First-principles data

According to DFT-LDA, InAlPAs [No. 25] ([001] axis strained uniaxially by +1.5%) has an average volume per atom of 23.7 A^3/atom. According to GAM, ordered MnAs$_{1.5}$P$_{2.5}$ [No. 1] has an average volume per atom of 15.3 A^3/atom. At the PET-MAD-S 1.6 (machine-learned potential) level, MgSe2 [I4/mcm] shows an average volume per atom of 20.7 A^3/atom. According to DFT (PBEsol), CsK2Cu3As2 [R-3m] (at 2 GPa) has an average volume per atom of 23.5 A^3/atom. At the DFT-LDA level, stannite-type Cu$_{2}$HgSiTe$_{4}$ (under biaxial strain of +3% in the (110) plane) shows an average volume per atom of 28.0 A^3/atom. According to AM05, Pt9AlGa2 [P-3m1] has an average volume per atom of 14.5 A^3/atom. At the HSEsol level, CuAl$_{4}$GaO$_{8}$ [No. 160] shows an average volume per atom of 9.2 A^3/atom. At the DFT-LDA level, NaIF$_{2}$ [No. 194] shows an average volume per atom of 19.2 A^3/atom. At the vdW-DF2 level, KGaSiS$_{4}$ [No. 82] shows an average volume per atom of 26.4 A^3/atom. According to DFT (r2SCAN), MgLu$_{3}$O [No. 221] has an average volume per atom of 20.6 A^3/atom. At the DFT-LDA level, wurtzite ZnSe [No. 186] (at 2 gigapascals) shows an average volume per atom of 21.0 A^3/atom. Experimentally, ZnSe (P63mc) at ambient pressure has a volume of 22.39 Å³/atom (diffraction). At the DFT (PBEsol) level, MgHg$_{7}$SSe$_{7}$ [No. 156] (remark: doubtful: two programs disagree under PBEsol) shows an average volume per atom of 28.1 A^3/atom. According to DFT-LDA, Ti2W [I4/mmm] has an average volume per atom of 15.5 A^3/atom. According to DFT (PBEsol), In2Ga5P3As4 [R3m] has an average volume per atom of 23.1 A^3/atom. At the r²SCAN+rVV10+SOC level, Ga$_{6}$N$_{2}$P$_{3}$As [No. 156] (under biaxial strain of +1% in the (0001) plane) shows an average volume per atom of 17.7 A^3/atom. At the HSE06+D3 level, As$_{2}$Se$_{3}$ [No. 164] (at 4 gigapascals) shows an average volume per atom of 21.3 A^3/atom. In the lab, As2Se3 (P21/c) at ambient pressure shows a volume of 25.62 Å³/atom (diffraction).